At the r²SCAN level, Mg3Au2 (space group P-3m1) shows an EFG Vzz (Au) of -6.61 ×10²¹ V/m², an Au quadrupolar asymmetry parameter ηQ of 0.00, a magnitude of the Au quadrupole coupling constant of 87.4 MHz and a highest nuclear quadrupole resonance frequency of gold of 43.7 MHz.
According to r²SCAN, the 197Au nuclear gamma resonance (NGR) spectrum of BaMg2AuGe (space group I4mm) has an Au quadrupole splitting of -2.01 mm/s, an EFG Vzz (Au) of -18.9 ×10²¹ V/m² and an Au quadrupolar asymmetry parameter ηQ of 0.00.
According to r2SCAN + SOC, hole-type charge carriers in Sr3In5 (space group Cmcm) (remark: The undoped crystal's own electrons and holes change the coefficient by 10 μV/K or more up to 10²¹ per cm³ at 300 K, up to 10²¹ at 600 K and up to 10²¹ at 900 K, and the second set's often at heavier doping and lower temperature too. Those values hang on the overlap, and on giving electrons and holes the same relaxation time. r2SCAN can close a real gap. HSE06 gives these bands no gap) has a peak thermoelectric power factor per relaxation time at 300 K of 0.29 ×10¹⁰ W/(m K² s) and a peak thermoelectric power factor per relaxation time at 600 K of 1.9 ×10¹⁰ W/(m K² s).
At the r2SCAN+rVV10 level, K4Ru2OCl10 (space group I4/mmm) (300 K) shows a Λ_median of heat-carrying phonons of 8.2 nm and a median relaxation time τ of the heat carriers of 3.9 ps.
According to GW (G₀W₀@r2SCAN), Sr2CuGaO3S (space group P4/nmm) has a computed direct band gap of 2.47 eV, a computed band gap with SOC of 2.45 eV and a computed minimum vertical band gap in the presence of SOC of 2.45 eV. In experiments on it, the band gap is 2.43 eV (powder, diffuse reflectance).
According to r²SCAN, the 189Os nuclear gamma resonance (NGR) spectrum of Li6OsO6 (space group R-3) has an e²qQ for Os of -13.43 mm/s, an EFG Vzz (Os) of -18.9 ×10²¹ V/m² and an Os quadrupolar asymmetry parameter ηQ of 0.12.
At the r²SCAN level, Rh3PtSi2 (space group Pmc2_1) shows an EFG Vzz (Pt) of -2.48 ×10²¹ V/m² and a Pt quadrupolar asymmetry parameter ηQ of 0.44.
At the r²SCAN level, the 193Ir nuclear gamma resonance (NGR) spectrum of Sr2BiIrO6 (space group R-3) shows an Ir quadrupole splitting of -4.79 mm/s, an EFG Vzz (Ir) of -31.1 ×10²¹ V/m² and an Ir quadrupolar asymmetry parameter ηQ of 0.00.
At the r2SCAN+U level, Na5Ni6O12 (space group P1) shows a magnetization M of 0.00 μB/atom.
According to r2SCAN with HSE06 band edges, Ti on the Al site (Ti_Al) in titanite-type CaAlSiO4F (growth conditions giving the lowest defect formation energy) has a formation energy at the VBM for charge state 0 of 0.62 eV.
At the r²SCAN level, HfFeCoGa (space group F-43m) shows an electronic DOS g(EF) of 0.46 per eV per atom and an unrenormalized Sommerfeld coefficient γ0 of 4.36 mJ/(mol K²).
According to HSE, RbPt4O8 (space group R-3m) has a computed electronic band gap of 0.26 eV.